1. D023 ZrAl3, 10 GPa: DFT-LDA calculated bandgap 0.00 eV; vs observed: ZrAl3 (tetragonal, I4/mmm) at ambient pressure: band gap = 0 eV (a metal, no gap)
2. Na5LiS6 (space group #38): WC calculated bandgap 0.47 eV
3. ZrMoP2 (space group Imm2): PBE+rVV10L calculated bandgap 0.00 eV
4. NaCrO2 (space group #12): HSE calculated bandgap 4.78 eV
5. NaBiS2 (space group #166), 3 GPa: PBE0 calculated bandgap 2.81 eV; vs observed: NaBiS2 (alloy, Fm-3m): band gap = 1.4 eV (nanostructure, optical absorption)
6. GeBiSbTe4 (space group #166): HSE03 calculated bandgap 0.64 eV; vs observed: band gap = 0.2 eV (trigonal)
7. magnesiochromite (MgCr2O4): HSE (remark: not the ground state) calculated bandgap 4.16 eV; vs observed: MgCr2O4 (Fd-3m): optical gap = 1.95 eV (nanostructure, diffuse reflectance)
8. WAl4 (space group #8), -0.5% [001] uniaxial strain: GGA-PBEsol calculated bandgap 0.00 eV
9. K2ClBr (space group R-3m): GW (G0W0@PBE) calculated bandgap 7.18 eV
10. Li2TaNbS6 (space group Pmc21): HSE calculated bandgap 1.44 eV
11. rock-salt NaBr, 1.5 GPa: rSCAN calculated bandgap 5.04 eV; vs observed: NaBr (Fm-3m) at ambient pressure: band gap = 7.1 eV
12. SnCO4 (space group #82): HSE06@PBE calculated bandgap 4.34 eV
13. Bi2FeAlO6 (space group R3), -1% biaxial strain in the (0001) plane: GGA-PBEsol (remark: not the ground state) calculated bandgap 0.78 eV
14. Al3BiAs2O12 (space group #5): PBE0@PBE calculated bandgap 4.24 eV
15. La4InSnSi4 (space group #83), 3 GPa: GGA-PBE calculated bandgap 0.00 eV
16. CuInPI (space group #24), +3% shear deformation between [010] and [001]: HSE (remark: doubtful: the step to a band edge, which was taken from another method's bands, may not hold here) calculated bandgap 1.04 eV